First-principles data

* tetragonal Li₂BeGeSe₄ in I4̄: r2SCAN+D3(BJ) computed bandgap energy 2.3 eV
* CrB-type YSi in Cmcm, -3% uniaxial strain along [010]: HSE06 computed bandgap energy 0.0 eV [observed: unstrained YSi (Cmcm): band gap 0 eV (metallic, no gap)]
* CsTlK2I4 in P2/m: HISS computed bandgap energy 4.5 eV
* orthorhombic Cd₂MgSe₂Te in Immm, on the lattice of Pb2MgSe2Te: HSE06 computed bandgap energy 0.0 eV
* monoclinic NaAlSe₂ in C2: LMBJ (remark: doubtful: the run may have ended in a false, metastable or unconverged electronic or spin state) computed bandgap energy 4.8 eV
* orthorhombic AlGaTe₃ in Cmc2₁: HSE06+D3(BJ) computed bandgap energy 1.1 eV
* orthorhombic In₂Ge₂Ga₂Te₃Se₃ in Amm2: HISS computed bandgap energy 0.0 eV
* rhombohedral In₃Ga₃AlAs₇ in R3m, on the lattice of In3Ga3AlSb7: PBEsol computed bandgap energy 0.0 eV
* monoclinic Sr₂P₂O₇ in C2/m: DD-RSH-CAM computed bandgap energy 9.5 eV
* cubic In₄SbP₃ in Pm3̄m, on the lattice of In4SbAs3: LAK computed bandgap energy 0.0 eV
* hexagonal InCu₃ in P6̄m2: HSE06 computed bandgap energy 0.0 eV
* tetragonal IrCuMg₄ in P4/mmm, on the lattice of IrCuIn4: HSE06 computed bandgap energy 0.0 eV
* Mg3CdTeS3 in R3m, -0.5% uniaxial strain along [11-20]: r2SCAN50 computed bandgap energy 4.8 eV
* hexagonal ZnTe in P6₃mc, at 2 GPa: GLLB-SC computed bandgap energy 2.1 eV [observed: ZnTe (F-43m) at ambient pressure: band gap 2.39 eV (2 K)]
* monoclinic YSc₃O₈ in Cm: SOGGA11-X computed bandgap energy 7.6 eV
* Mo3Cu2 in I4/mmm: HSE12s computed bandgap energy 0.0 eV
* Ta2NbTiN4 in Pmm2: HSEsol computed bandgap energy 0.0 eV
* monoclinic Rb₂CAs₂ in C2/m: LDA computed bandgap energy 1.3 eV
* rhombohedral Co₄As₄SeS₃ in R3: PBE0-1/3 computed bandgap energy 2.9 eV
* RuCu2 in Immm, on the lattice of AgCu2: HSE06 computed bandgap energy 0.0 eV
* tetragonal Li₂RaSnSe₄ in I4̄2m: LDA (VWN) computed bandgap energy 1.6 eV
* rhombohedral Na₂SrPbCl₆ in R3: optB86b-vdW computed bandgap energy 4.3 eV
* orthorhombic InAl₄SbAs₄ in Imm2: sX-LDA computed bandgap energy 1.2 eV
* Li2Na2STe in P4mm: DD-RSH-CAM computed bandgap energy 2.4 eV